Computed values

PBEsol predicts that a 2D sheet of GeS (+1.6% uniaxial strain in its plane, at right angles to a shortest lattice vector) has an electron affinity of 3.4 eV.
LDA gives intermetallic Mg₂AuCu₃ in #166 (+1.5% biaxial strain in the (0001) plane) a theoretical band gap of 0.0 eV.
PBE gives intermetallic VFe in #65 (remark: doubtful: it includes the strain energy of another functional's geometry) a formation energy of -0.1 eV atom⁻¹.
PW91 predicts that delta-WN in #187 (remark: doubtful: it includes the strain energy of another functional's geometry) has an E − EWZ of 7.61 meV/atom.
AM05 predicts that vanadium cobalt silicide (VCoSi) in #216 has a formation energy of -0.6 eV atom⁻¹.
MACE-MPA-0 (machine-learned potential) gives magnesium zinc oxide (MgZnO₂) in #156 (-2% biaxial strain in the (0001) plane) an atomic volume of 12 Å³/atom.
PET-OMat-S (machine-learned potential) gives niobium molybdenum nitride (NbMo₃N₄) in #187 a c44 of 231.8 GPa, a VRH Poisson's ratio of 0.244, a polycrystalline longitudinal sound velocity of 8.464 km/s, a S-wave velocity of the polycrystalline material of 4.928 km/s and a Debye temperature (elastic) of 747.3 K.
PBE+D3(BJ) predicts that tungsten molybdenum sulfide (WMoS₄) in #187 (-3% biaxial strain in the (0001) plane) has an atomic volume of 16 Å³/atom.
PBEsol gives palladium cobalt silicide (Pd₄Co₂Si₃) in #38 a mass density of 9.037 g/cm^3, a mean distance to the closest neighbouring atom of 2.338 Å, a lattice constant a of 3.584 Å, a cell parameter along the b axis of 10.31 Å, a c of 6.242 Å and a mean distance d_avg of the 4 nearest atoms from the Co site of 2.300 Å.
PBE+D3(BJ) gives 2H-WSe₂ an atomic volume of 20 Å³/atom. Measurements on WSe2 (P63/mmc) find a volume of 20.26 Å³/atom (diffraction).
PBE gives a 2D sheet of Nb₃S₄Se₂ an electronic density of states near the Fermi level (within about 0.2 eV) of 0.915 states/eV per atom.
PBE gives Sc₂O₂Se in #139 an electron effective mass m* of 3.20 mₑ.
PBE predicts that barium palladium phosphide (BaPd₂P₂) in #123 has an electronic density of states near the Fermi level (within about 0.2 eV) of 0.311 states/eV per atom.
PBEsol predicts that magnesium tantalum niobium oxide (MgTaNbO₆) in #113 has an atomic volume of 11 Å³/atom.
r²SCAN gives intermetallic Ni₃Cu₃In₂ in #166 an electronic density of states near the Fermi level (within about 0.2 eV) of 0.548 states/eV per atom.
vdW-DF2 predicts that Mo₂S₃Te in #156 (-3% biaxial strain in the (0001) plane) has an electron effective mass m* of 0.57 mₑ.
optB88-vdW gives intermetallic In₅Sn in #155 (on the lattice of Hg5Sn) an electronic density of states near the Fermi level (within about 0.2 eV) of 0.490 states/eV per atom.
PBEsol gives PbSnSeTe in #160 (-1.2% biaxial strain in the (0001) plane) an E_strained − E_unstrained of 1.933 meV/atom and a ⟨σ∥⟩ (tension positive) of -0.876 GPa.
r²SCAN gives cobalt sulfide (Co₃S₄) in #227 an electronic density of states near the Fermi level (within about 0.4 eV) of 0.639 states/eV per atom.
PBE gives CsLuC₂O₆ in #15 (+2% uniaxial strain along [100], other dimensions held) (remark: doubtful) a hole effective mass (harmonic mean over directions) of 3.040 mₑ.
PBE+U predicts that barium manganese fluoride (Ba₄Mn₃F₁₄) in #189 has a formation energy of -3.7 eV atom⁻¹.
MACE-MPA-0 (machine-learned potential) predicts that cerium lead gallium oxide (CePbGa₂O₆) in #155 (-1.5% uniaxial strain along [0001]) has an E_strained − E_unstrained of 1.850 meV/atom and a tension-positive uniaxial stress of -3.256 GPa.
PBEsol gives intermetallic Ir₂NiCuAl₄ in #65 (+2.4% uniaxial strain along [010], other dimensions held) a mean distance to the closest neighbouring atom of 2.554 Å, a shortest Al–neighbor distance in the first coordination shell of 2.529 Å and a maximum first-shell Al–neighbour separation r_max of 3.110 Å.
r²SCAN gives Mg₂ZnHgSTe₃ in #25 an atomic volume of 30 Å³/atom.